| Compound | Space group | Case | Theory | Volume [Å^3/atom] | observed |
|---|---|---|---|---|---|
| CoFe | R-3m | - | SevenNet-l3i5 (machine-learned potential) | 10.5 | CoFe (Pm-3m): volume 11.66 Å³/atom (diffraction) |
| Hf5CN4 | R-3m | - | PBEsol | 11.5 | - |
| orthorhombic La-Pd-Ga compound LaPdGa2 | #65 | - | MACE-MPA-0 (machine-learned potential) | 21.7 | - |
| trigonal W2Mo2S7Se | #156 | under an applied pressure of 1.5 GPa | rev-vdW-DF2 | 17.7 | - |
| trigonal Ir-Cu compound IrCu2 | #164 | - | PBE | 13.1 | - |
| Au2MgSiS4 | I-42m | at 4 GPa | r2SCAN | 20.3 | - |
| wurtzite CdTe | #186 | under uniaxial strain of +1.5% in the [1-100] direction | PBE | 36.7 | unstrained CdTe (F-43m): volume 34.01 Å³/atom (diffraction) |
| orthorhombic Sr2PtO2S2 | #44 | - | MACE-MPA-0 (machine-learned potential) | 19.8 | - |
| Be3ZnO3Se | Pm | - | AM05 | 10.9 | - |
| rhombohedral Na2BiSbO6 | #146 | (0001) plane strained biaxially by -1% | MACE-MPA-0 (machine-learned potential) | 14.0 | - |
| trigonal MgGeN2 | #156 | - | LDA | 11.7 | - |
| triclinic hafnium zirconium sulfide (HfZr3S8) | #1 | under uniaxial strain of -0.8% in the [100] direction | CHGNet 0.3.0 (machine-learned potential) | 20.6 | - |
| rhombohedral manganese cobalt vanadium oxide (MnCoV2O6) | #146 | - | PBE+U | 10.7 | - |
| CsSnI2Br perovskite | #123 | under uniaxial strain of -1% in the [100] direction | PBEsol | 43.6 | - |
| monoclinic Ge6Sn2Se7Te | #6 | - | PBEsol | 23.5 | - |
| Ge7Si | Cmm2 | - | PBE | 24.0 | - |
| rhombohedral Co-Cu-Sn compound Co3Cu3Sn2 | #166 | - | PBEsol | 13.1 | - |
| trigonal magnesium sulfide (MgS) | #156 | - | r2SCAN | 22.7 | MgS (Fm-3m): volume 17.61 Å³/atom (diffraction) |
| orthorhombic gadolinium iron boride (GdFeB4) | #55 | - | PBE+U | 9.7 | - |
| rhombohedral HfMoCN | #160 | - | PET-MAD-S 1.6 (machine-learned potential) | 11.1 | - |
| tetragonal aluminum gallium phosphide (AlGaP2) | #123 | - | WC | 16.3 | - |
| trigonal SnSiC2 | #156 | P3m1 ordering, 25% unlike pairs | PET-OMAD-S+D3(BJ) (machine-learned potential) | 12.8 | - |
| trigonal CoVAsP | #156 | under an applied pressure of 1.5 GPa | r2SCAN | 13.4 | - |
| monoclinic Pd3Ni3GeSi2 | #6 | - | PBEsol | 12.7 | - |
| TiVN2 | Pmm2 | - | r2SCAN | 9.1 | - |
| trigonal Zn3SSe2 | #156 | under uniaxial strain of -0.5% in the [1-100] direction | Stillinger-Weber (force field) | 21.8 | - |
| CoAl2 | I4/mmm | - | PBEsol | 14.7 | - |
| orthorhombic gold aluminum hafnium oxide (AuAlHf2O6) | #25 | under an applied pressure of 5 GPa | PBEsol | 12.7 | - |
| Hf3ZrS8 | P-4m2 | at 12 GPa | PET-MAD-S 1.6 (machine-learned potential) | 18.7 | - |
| tetragonal Hf-Co-Ga compound HfCoGa5 | #123 | - | PBE | 16.3 | - |
| orthorhombic ZrGe2O6 | #21 | - | PBEsol | 19.5 | - |
| monoclinic Zn4Te2SSe | #5 | chemically ordered, Amm2 | PBEsol | 24.1 | - |